[r²SCAN] Gd3In5 (Cmcm): C11 = 105 GPa, C12 = 44.5 GPa, C13 = 38.2 GPa, C22 = 99.4 GPa, C23 = 38.6 GPa, C33 = 101 GPa
[r²SCAN] Ba2CuZn3 (Fmmm): mean Bader charge on barium atoms = 1.16 e, mean Bader charge on copper atoms = -0.68 e, mean Bader charge on zinc atoms = -0.54 e
[r²SCAN] SmCuS2 (P21/c): C11 = 116 GPa, C12 = 58.7 GPa, C13 = 57.9 GPa, C22 = 172 GPa, C23 = 55.0 GPa, C33 = 135 GPa
[r²SCAN] Sr3Zn4Si4 (Immm): volume = 21.5 Å^3/atom
[r²SCAN + spin-orbit coupling] K2PbSnO4 (Pmn21): valence-band spin splitting = 0.00 meV, magnitude of the conduction-band spin splitting = 75 meV, linear spin-splitting coefficient of the conduction band = 0.48 eV Å
[r²SCAN] Gd2Pd2Cd (P4/mbm): per-atom electron population of the occupied Gd(5d) states = 2.2, centre of gravity of the occupied Gd 5d states with respect to the Fermi energy = -2.29 eV, per-atom electron population of the occupied Gd(4f) states = 7.1, centre of gravity of the occupied Gd 4f states with respect to the Fermi energy = -5.50 eV, per-atom electron population of the occupied Pd(4d) states = 9.3, centre of gravity of the occupied Pd 4d states with respect to the Fermi energy = -3.39 eV
[r²SCAN] In2P2O7 (P21/c): average QTAIM atomic volume of In = 20.6 Å3, average QTAIM atomic volume of P = 2.8 Å3, average QTAIM atomic volume of O = 16.1 Å3
[r²SCAN] RbBa3SbO6 (R-3c), 121Sb nuclear gamma resonance (NGR) spectrum: isomer shift at Sb nuclei (InSb standard) = 7.14 mm/s, Mössbauer quadrupole coupling of antimony = -0.25 mm/s, electric field gradient Vzz at Sb = 0.57 ×10²¹ V/m², asymmetry parameter of the electric field gradient at Sb = 0.00
[r²SCAN+rVV10] CuC10N2H8Cl4 (P-1): hole mass mh at 6 degrees from [110] = 25 m₀, hole mass mh at 32 degrees from [1−10] = 32 m₀
[r²SCAN+rVV10] AuSn2Bi (Cmcm): reflectance at a wavelength of 450 nm = 73 %, reflectance at a wavelength of 550 nm = 76 %, reflectance at a wavelength of 633 nm = 74 %, reflectance at a wavelength of 650 nm = 74 %
[r²SCAN+rVV10] K6Tl3Cl14 (P3): minimum Tl–Cl interatomic distance = 2.45 angstrom, minimum K–Cl interatomic distance = 2.97 angstrom
[r²SCAN+rVV10] Ba4BiSbAt2 (P2/m), 121Sb nuclear gamma resonance (NGR) spectrum: isomer shift at Sb nuclei (InSb standard) = 1.14 mm/s, Mössbauer quadrupole coupling of antimony = -1.99 mm/s, electric field gradient Vzz at Sb = 4.54 ×10²¹ V/m², asymmetry parameter of the electric field gradient at Sb = 0.08
[HSE] Bi2MgFeO6 (R3): calculated minimum vertical gap between the valence and conduction bands = 1.20 eV, calculated Eg (with SOC) = 1.04 eV
[r²SCAN] Ba2AlGe2 (C2/m): volume = 31.1 Å^3/atom
[r²SCAN+U] CoRuF6 (P1): E_f = -2.13 eV atom⁻¹
[r²SCAN+U+rVV10] Pb2Cu(OH)4Cl2 (P4mm): volume = 14.3 Å^3/atom; vs experiment: volume = 14.63 Å³/atom (diffraction)